DFT results

DFT (r2SCAN) gives KZnCoH₆ (space group P312) an average volume per atom of 10.6 Å³ per atom.

OFR2 predicts that ordered Cd₀.₅Zn₀.₅SiO₃ (space group P3m1) has an average volume per atom of 10.3 Å³ per atom.

PET-OMat-S (machine-learned potential) predicts that WTi₂IrO₈ (space group Cmm2) (at 20 GPa) has an average volume per atom of 10.4 Å³ per atom.

DFT (r2SCAN) gives InAlO3 (space group R3c) (-2% biaxial strain in the (10-10) plane) an average volume per atom of 9.9 Å³ per atom.

DFT (PBEsol) gives Sr5CaCd4 (space group P4/mmm) an average volume per atom of 34.3 Å³ per atom.

DFT (PBEsol) gives ordered In₀.₇₅Ga₀.₂₅As₀.₅Sb₀.₅ (space group Pmm2) (+3% biaxial strain in the (001) plane) an average volume per atom of 30.6 Å³ per atom.

r2SCAN+D3(BJ) gives H4CuO2Cl2 (space group Pmna) (at 7.5 GPa) an average volume per atom of 9.9 Å³ per atom. Measurements on H4CuO2Cl2 (Pmna) at ambient pressure find a volume of 12.34 Å³/atom (diffraction).

DFT (PBEsol) gives Zr₂TaVGe₂ (space group Immm) an average volume per atom of 17.2 Å³ per atom.

PET-OMat-S (machine-learned potential) predicts that CrIr₇ (space group Fm3̄m) (+3% biaxial strain in the (111) plane) has an average volume per atom of 14.9 Å³ per atom.

mBEEF gives D022 NbPd₃ (space group I4/mmm) (at 8 GPa) an average volume per atom of 14.5 Å³ per atom. When NbPd3 (I4/mmm) at ambient pressure is measured, the volume is 15.01 Å³/atom (diffraction).

DFT (r2SCAN) predicts that WZnGa₂ (space group I4̄m2) has an average volume per atom of 14.7 Å³ per atom.

hybrid DFT (HSE06) predicts that Au₇Cu (space group I4/mmm) has an average volume per atom of 16.9 Å³ per atom.

DFT (r2SCAN) gives Ti₃NbRu₃Co (space group P4mm) an average volume per atom of 14.5 Å³ per atom.

hybrid DFT (HSE06) predicts that HgZn₆S₇ (space group R3m) has an average volume per atom of 20.7 Å³ per atom.

Stillinger-Weber (force field) gives Cd₃Zn₃S₂Se₄ (space group Pm) (+0.8% biaxial strain in the (001) plane) an average volume per atom of 24.3 Å³ per atom.

MS0 gives CsCl-type InP an average volume per atom of 19.9 Å³ per atom. In the lab, InP (F-43m) shows a volume of 25.03 Å³/atom (diffraction).